First-principles data

V3Sb2 (R-3m); LDA; mean atomic volume 17 Å³/atom
monoclinic Cu2InAlO4 (010) (C2/m, no. 12), 4.6 Å thick film; PBE; ionization potential (IP) 4.8 eV
rhombohedral Al2InGaO6 (R3, no. 146); SevenNet-l3i5 (machine-learned potential); G_VRH 98.51 GPa; VRH Young's modulus 252.5 GPa; elastic modulus C11 367.4 GPa; elastic modulus C12 155.3 GPa; elastic modulus C13 100.6 GPa; elastic modulus C33 306.4 GPa
TiPdSi2 (Pmc21); PBEsol; lowest optical-branch frequency at the BZ center (negative for an imaginary mode) 91.71 cm-1
CsMn2P2 (I4/mmm), Ba substituting for Cs, 1 in 5; SevenNet-0 (machine-learned potential); substitutional energy -1.2 eV
tetragonal SnSi2 (101) (I4_1/amd, no. 141), H-passivated thin film, t = 4.0 Å; PBE0; EA 2.8 eV
δ-GaSe (P6_3mc, no. 186); HSE06@PBE; calculated lowest direct bandgap 1.698 eV; vs experiment: GaSe (P63mc): band gap = 2.3 eV (film, 3 layers, 77 K, scanning tunnelling spectroscopy)
trigonal AuCu2 (11-20) (P-3m1, no. 164), 5.6 Å thick film; PBE; work function φ 4.7 eV
trigonal ZnSnAs2 (11-20) (P3m1, no. 156), 6.3 Å thick film; PBE; ionization potential (IP) 5.1 eV
trigonal Ga2AlP3 (P3m1, no. 156); PBE; cell parameter a 3.882 Å; c lattice constant 19.17 Å
orthorhombic MgSiN2, Ga atom occupying a Si lattice site (Ga_Si), 1-in-8 replacement; PBEsol; cell parameter a 5.339 Å; b-axis lattice constant 6.487 Å; c lattice constant 5.020 Å; avg. dopant–NN distance (4 neighbors) 1.915 Å; relative variation of the volume per atom 1.979 %
cubic SiGe7 (P-43m, no. 215); AM05; mean atomic volume 23 Å³/atom